Cr2Rh3Zn [P4/mmm, tetragonal]; DFT-PBEsol; length of lattice vector a 2.988 Å; cell parameter along the c axis 8.853 Å; mass density 10.04 g/cm³; mean nearest-neighbor separation 2.554 Å; smallest interatomic separation 2.530 Å
EuAl2Ge2 [P-3m1, trigonal]; DFT-PBEsol; length of lattice vector a 4.208 Å; cell parameter along the c axis 6.953 Å; mass density 5.468 g/cm³; mean nearest-neighbor separation 2.637 Å; average distance d_avg from Eu to the 6 nearest atoms 3.025 Å [experimental value: a = 4.19, c = 7.27 Å (trigonal CaAl2Si2-type, single crystal, 4 K, single-crystal neutron diffraction)]
Ti4Pt4GeSi3 [I-42m, tetragonal]; DFT-r2SCAN; length of lattice vector a 5.887 Å; cell parameter along the c axis 11.77 Å
Sc3As2 [Pnma], P substituting for As (7-fold site), 1 in 16; DFT-r2SCAN; length of lattice vector a 7.127 Å; lattice parameter b 3.875 Å; cell parameter along the c axis 14.74 Å; average distance from the dopant site to its 7 nearest neighbors 2.697 Å; relative change in volume per atom -0.507 %
Ba3Sr3Sn2O2 [R-3m]; DFT-r2SCAN; length of lattice vector a 7.500 Å; cell parameter along the c axis 18.46 Å; mass density 5.230 g/cm³; mean nearest-neighbor separation 2.860 Å; average distance d_avg from Sn to the 12 nearest atoms 3.756 Å
Rb2MnSe2 [Ibam, orthorhombic], manganese-site cobalt, on 1 of 6 sublattice sites; DFT-r2SCAN (remark: not the ground state); length of lattice vector a 7.286 Å; lattice parameter b 13.79 Å; cell parameter along the c axis 6.622 Å; average distance from the dopant site to its 4 nearest neighbors 2.489 Å; relative change in volume per atom -0.852 %
Sn2PtSe6 [C2/m]; r²SCAN+rVV10; length of lattice vector a 13.71 Å; lattice parameter b 3.794 Å; cell parameter along the c axis 8.802 Å; mass density 6.766 g/cm³; mean nearest-neighbor separation 2.598 Å; β (conventional cell) 103.6 deg
Ru2Al3 [I4/mmm, tetragonal], ruthenium-site germanium, on 1 of 10 sublattice sites; DFT-r2SCAN; length of lattice vector a 3.102 Å; cell parameter along the c axis 14.27 Å; average distance from the dopant site to its 14 nearest neighbors 2.843 Å; relative change in volume per atom 1.552 %
Nb2GeO6 [Cc, monoclinic], niobium-site tantalum (site 2 of 2), on 1 of 8 sublattice sites; DFT-HSE06; length of lattice vector a 16.85 Å; lattice parameter b 4.864 Å; cell parameter along the c axis 5.574 Å; average distance from the dopant site to its 6 nearest neighbors 2.001 Å; relative change in volume per atom 0.035 %
VNi3, (10-10) film, about 8 Å thick; DFT-PBEsol; length of lattice vector a 4.099 Å; lattice parameter b 4.927 Å; mean nearest-neighbor separation 2.391 Å; separation of the outermost nuclei along the surface normal 6.838 Å
alpha-tellurium dioxide [P41212, tetragonal]; DFT-PBEsol; length of lattice vector a 4.837 Å; cell parameter along the c axis 7.468 Å; mass density 6.068 g/cm³; mean nearest-neighbor separation 1.911 Å; smallest interatomic separation 1.911 Å [experimental value: a = 4.79 Å (α (paratellurite), single crystal), density = 5.9 g/cm³ (paratellurite, single crystal, 293 K)]
VWFe2, (110) film, about 8 Å thick; DFT-PBEsol; length of lattice vector a 3.877 Å; lattice parameter b 6.382 Å; mean nearest-neighbor separation 2.392 Å; separation of the outermost nuclei along the surface normal 6.143 Å